DFT results

gamma-CuI [F-43m], (110) surface, 6.3 Å film by optB88-vdW → E_vac − E_VBM 5.05 eV; vs expt.: CuI (F-43m): ionisation energy 5.2 eV
rhombohedral ordered Al₀.₅In₀.₅N [R3̄m], neutral In antisite on the Al site (In_{Al}), 28-atom simulation cell, with respect to the elemental phases by DFT-PBEsol → E_form 3.24 eV
orthorhombic SnSi₂C₃ [Imm2], N-on-C substitution (N_{C}) (4-fold site), sublattice concentration 1/15 by SevenNet-l3i5+D3(BJ) (machine-learned potential) → substitutional energy -1.85 eV
rhombohedral ordered In₀.₄Al₀.₆As₀.₈Sb₀.₂ [R3m] by DFT-PBE → K0 55 GPa
cubic Ga₃YN₄ [P4̄3m], Co-on-Y substitution (Co_{Y}), sublattice concentration 1/4 by DFT-PBEsol (remark: doubtful) → substitutional energy 3.87 eV
orthorhombic ordered Ga₀.₅Al₀.₅As₀.₇₅Sb₀.₂₅ [Pmm2] by DFT-PBEsol → enthalpy of formation -0.29 eV/atom
monoclinic Pb₇S₆Se [C2/m], (100) surface plane, 8.6 Å slab by HSE06@PBE → theoretical minimum vertical band gap 1.179 eV
r-boron nitride [R3m] by hybrid DFT (HSE06) → theoretical largest eigenvalue gap in the neighborhood of the Fermi level 5.407 eV, theoretical electronic gap between occupied and empty levels 5.407 eV; vs expt.: optical gap 5.95 eV (3-layer polytype, 8 K, micro-photoluminescence)
antimony (Sb), (11-20) film, t ≈ 11 Å, outermost Sb atoms replaced with Bi by PW91 → theoretical bandgap energy 0.00 eV
rhombohedral ReRu [R3̄m], neutral Ru antisite on the Re site (Ru_{Re}), simulation box of 32 atoms by DFT-PBEsol → mean radial shift ⟨Δr⟩ of the defect's first neighbours (negative if inward) -0.006 Å, largest displacement of a host atom 0.009 Å
monoclinic ordered Hf₀.₅Ti₀.₅SSe [Pm], sheet, 1 monolayer by DFT-PBE (remark: doubtful: it includes the strain energy of another functional's geometry) → enthalpy of formation -1.32 eV/atom
PbCl2-type calcium fluoride, Bi-on-Ca substitution (Bi_{Ca}), sublattice concentration 1/8 by HSE06@PBE → theoretical largest eigenvalue gap in the neighborhood of the Fermi level 4.782 eV, theoretical electronic gap between occupied and empty levels 1.840 eV, M_tot per cell 1 μ_B, highest spin magnetic moment among all atomic sites 0.332 μ_B; vs expt.: undoped CaF2 (Fm-3m): band gap 12.0 eV